ThO2 (Fm-3m): theory against experiment

C44
- calculated, DFT-LDA: 86.3 GPa
- calculated, AM05: 77.3 GPa
- calculated, PBE0: 79.1 GPa
- calculated, r2SCANh: 78.3 GPa
- calculated, HSE: 79.2 GPa
- calculated, r2SCAN+rVV10: 78.7 GPa
- calculated, r2SCAN+D4: 77.7 GPa
- calculated, GGA-PBEsol: 79 GPa
- calculated, optB88-vdW: 73.3 GPa
- calculated, GGA-PBE: 69.4 GPa
- calculated, rev-vdW-DF2: 75.3 GPa
- calculated, RPBE: 62.4 GPa
- calculated, r²SCAN: 75.9 GPa
- calculated, revPBE: 64.3 GPa
- lab: 79.48 GPa (fluorite, single crystal, 300 K, time-domain Brillouin scattering)

Band gap
- calculated, an optimally tuned hybrid with spin-orbit coupling, on the r2SCAN structure: 6.69 eV
- calculated, PBEsol with ACBN0's U's, on the r2SCAN structure: 5.85 eV
- calculated, HSE: 6.13 eV
- calculated, LC-ωPBE, on the r2SCAN structure: 11.58 eV
- calculated, r2SCAN, corrected for spin-orbit coupling: 4.91 eV
- calculated, HSE06, corrected for spin-orbit coupling: 6.11 eV
- calculated, r2SCAN+D3(BJ)-ATM: 4.92 eV
- calculated, r²SCAN: 4.91 eV
- calculated, DFT-LDA: 4.39 eV
- calculated, BEEF-vdW: 4.41 eV
- calculated, AM05: 4.44 eV
- calculated, PBE0: 6.87 eV
- calculated, r2SCAN+rVV10: 4.88 eV
- calculated, GGA-PBEsol: 4.43 eV
- lab: 6.0 eV (fluorite)

Transverse speed of sound
- calculated, r²SCAN: 3.07 km/s
- lab: 3.12 km/s (fluorite, polycrystal)

Cohesive energy
- calculated, r2SCAN+rVV10: 8.27 eV/atom
- calculated, r²SCAN: 8.07 eV/atom
- lab: 8.022 eV per atom (heats of formation)
- lab: 7.95 eV per atom (cubic, atomization enthalpy at 298 K, thermochemical cycle)